DFT results

formula & space group & system & lab value & theory & remark & result \\
\hline
Bi$_2$O$_3$ & No. 159 & (0001) plane strained biaxially by -2.4% & unstrained Bi2O3 (β, tetragonal, P-421c): band gap 2.58 eV & HSE06 & - & calculated direct band gap 2.412 eV \\
La$_5$As$_4$Bi & No. 139 & - & - & r²SCAN & - & calculated bandgap energy 0.00 eV \\
C6H12AgN2O8 & P-1 & - & - & HSE06+D3(BJ) & - & calculated bandgap energy 0.00 eV \\
ScY$_6$BN$_8$ & No. 10 & - & - & HSE06 & - & calculated bandgap energy 1.29 eV \\
GaNiTa & No. 216 & - & - & vdW-DF3-opt1 & doubtful: the gap is so narrow that the bands may be inverted & electron band mass 0.23 m₀ \\
FeSi2 & C2/m & - & FeSi2 (P4/mmm): volume 12.88 Å³/atom (diffraction) & LDA & - & mean atomic volume 11.7 Å3/atom \\
K2BiRuO6 & Fm-3m & on the lattice of K2NbRuO6 & - & r2SCAN-L & doubtful: the cell isn't fully relaxed & total magnetic moment per atom 0.27 μB per atom \\
BiInCu$_2$ & No. 25 & - & - & r²SCAN & - & lowest zone-center optical phonon frequency (negative if imaginary) -28.56 1/cm \\